Simulation summary

Task: estimate the PBE result for 4H-SZn (biaxial ε<sub>∥</sub> = -3%, (0001) plane) (remark: without LO-TO splitting).
Answer: maximum zone-center phonon frequency (no LO-TO splitting) 338 cm^-1
In the lab, unstrained SZn (F-43m) shows a highest zone-centre phonon of 277 cm⁻¹ (Raman scattering at room temperature).

Q: What does HSE06@PBE give for Hf3N4 [I-43d]?
A: The calculated band gap is 2.98 eV.
As measured, Hf3N4 (cubic Th3P4 type, I-43d) has a band gap of 1.8 eV (nearly direct; spectroscopy combined with theory, soft X-ray spectroscopy).

Q: What does PBE+D3(BJ) give for tetragonal ordered HgSe<sub>0.5</sub>Te<sub>0.5</sub> [P-4m2] (fixed Cd<sub>2</sub>SeTe cell)?
A: The calculated band gap is 0.00 eV.

Task: estimate the PET-OMAD-S (machine-learned potential) result for rhombohedral ordered In<sub>0.8</sub>Al<sub>0.2</sub>Sb [R3m].
Answer: arithmetic mean of the Voigt and Reuss shear moduli 21.60 GPa, Hill Young's modulus E<sub>H</sub> 55.35 GPa, elastic tensor component C<sub>11</sub> 72.74 GPa, elastic tensor component C<sub>12</sub> 25.07 GPa, elastic tensor component C<sub>13</sub> 24.73 GPa and elastic tensor component C<sub>33</sub> 85.65 GPa

Task: estimate the SCAN result for In4AlAsSb4 [R-3m].
Answer: calculated band gap 0.00 eV

Q: What does PW91 give for calcite (CCaO<sub>3</sub>)?
A: The CBM effective mass is 1.89 m_e.

Q: What does optB88-vdW give for Cu6AlPb [Pmm2]?
A: The mean atomic volume is 14.2 A^3/atom.

Q: What does r2SCAN give for delta′-NbN [P63/mmc] (started as P63/mmc (form 2))?
A: The mean atomic volume is 10.7 A^3/atom.
As measured, NbN (P63/mmc) has a volume of 10.55 Å³/atom (diffraction).

Q: What does PBEsol give for tetragonal SnTh<sub>2</sub> [I4/mcm] (fixed Th<sub>2</sub>Ge cell) (remark: without LO-TO splitting)?
A: The maximum zone-center phonon frequency (no LO-TO splitting) is 202 cm^-1.

Q: What does optB88-vdW give for TaNbCN [Cm] (-2.4% uniaxial strain along [100])?
A: The mean atomic volume is 11.2 A^3/atom.

Task: estimate the PBE result for cubic ordered Sn<sub>0.125</sub>Si<sub>0.875</sub> [P-43m].
Answer: incompressibility 79 GPa

Q: What does SevenNet-l3i5 (machine-learned potential) give for cubic ClCsO<sub>4</sub> [F-43m] (remark: without LO-TO splitting)?
A: The maximum zone-center phonon frequency (no LO-TO splitting) is 1002 cm^-1.

Task: estimate the PBEsol result for tetragonal ordered Zr<sub>0.5</sub>Hf<sub>0.5</sub>O<sub>2</sub> [P4/mmm] (fixed ZrTiO<sub>4</sub> cell).
Answer: hole effective mass (harmonic mean over directions) 0.699 m_e

Task: estimate the PET-OMat-S (machine-learned potential) result for orthorhombic CoCu<sub>3</sub> [Cmme].
Answer: lowest zone-centre optic mode frequency (negative when imaginary) -97.73 cm^-1

Q: What does MACE-MPA-0 (machine-learned potential) give for hexagonal AgAsCa [P6<sub>3</sub>/mmc] (remark: without LO-TO splitting)?
A: The maximum zone-center phonon frequency (no LO-TO splitting) is 201 cm^-1.

Task: estimate the PBEsol result for half-Heusler GePtTi [F-43m] (biaxial ε<sub>∥</sub> = -1%, (111) plane).
Answer: a-axis length 5.896 Å, calculated density 10.23 g/cm³, mean nearest-neighbour (NN) spacing 2.548 Å, shortest Pt–X distance (X in the first shell) 2.548 Å, largest Pt–ligand distance in the first coordination shell 2.570 Å and strain along the (111) plane normal 0.809 %
In experiments on unstrained GePtTi (F-43m), a = 5.935 Å (powder, diffraction).

Q: What does PBE give for 2H-CSi [P6<sub>3</sub>mc] (biaxial ε<sub>∥</sub> = -1.5%, (0001) plane)?
A: The lowest zone-centre optic mode frequency (negative when imaginary) is 256.4 cm^-1.

Task: estimate the r²SCAN+D3(BJ) result for trigonal ordered AlTe<sub>0.25</sub>Se<sub>0.25</sub>S<sub>0.5</sub> [P3m1] (at 3 gigapascals).
Answer: a-axis length 3.681 Å, lattice parameter c 15.58 Å, calculated density 3.438 g/cm³, mean nearest-neighbour (NN) spacing 2.408 Å, shortest Te–X distance (X in the first shell) 2.563 Å and largest Te–ligand distance in the first coordination shell 2.563 Å

Task: estimate the r2SCAN result for trigonal Al<sub>2</sub>Ge<sub>2</sub>Se<sub>5</sub> [P-3m1] (remark: doubtful: it includes the strain energy of another functional's geometry).
Answer: heat of formation -0.53 eV atom⁻¹

Task: estimate the PET-MAD-S 1.6 (machine-learned potential) result for a two-dimensional crystal of BrGaS (+1% in-plane biaxial strain).
Answer: lowest zone-centre optic mode frequency (negative when imaginary) 17.18 cm^-1

Q: What does LAK give for FeVO4 [Cmmm]?
A: The magnetic moment per atom is 0.35 μ_B/atom.

Task: estimate the PBE result for MnP-type NiSi [Pnma] (+1.6% biaxial strain in the (001) plane, other dimensions held) (remark: doubtful: the k-mesh, or the interpolation on it, may be too coarse).
Answer: average DOS within approximately ±0.2 eV of the Fermi level 0.269 states/eV per atom

Q: What does PET-OMAD-S+D3(BJ) (machine-learned potential) give for Cd4SeTe3 [Pmm2]?
A: The incompressibility is 48 GPa.

Q: What does PBEsol give for β-BiF<sub>3</sub> (biaxial ε<sub>∥</sub> = +1%, (001) plane)?
A: The mean atomic volume is 13.4 A^3/atom.
When unstrained BiF3 (Fm-3m) is measured, the volume is 12.09 Å³/atom (295 K, diffraction).